Formula, Space group, Theory, Result, experiment
PtRuZr2Sb2, "Pmc21, #26", r²SCAN, mean atomic volume 19.4 Å^3/atom, -
Au8MgSb, "P4/m, #83", r²SCAN+rVV10, mean atomic volume 17.9 Å^3/atom, -
Mo2Ni3Si, P63/mmc, r²SCAN, mass per unit volume 9.11 g/cm^3; decomposition energy (negative if stable) -53 meV atom⁻¹; crystal binding energy relative to isolated atoms 5.33 eV/atom; density of states at the Fermi level 0.71 per eV per atom, -
ScRbO2, "R-3m, #166", r²SCAN+U, mean atomic volume 16.5 Å^3/atom, ScRbO2 (P63/mmc): volume 14.63 Å³/atom (diffraction)
berlinite (AlPO4), -, evGW0 from r²SCAN, evGW0 direct band gap 10.19 eV, -
Ca3CoMnO6, C2/c, r²SCAN+U, max. atomic moment 2.57 Bohr magnetons; spontaneous magnetization 0.00 T; energy advantage of parallel spin alignment over the best alternative arrangement -8 meV per magnetic atom, -
hexagonal antiperovskite BiBa3N, -, HSE, theoretical Eg 1.41 eV, -
AlCuTi, "Amm2, #38", r²SCAN, K0 132 GPa, -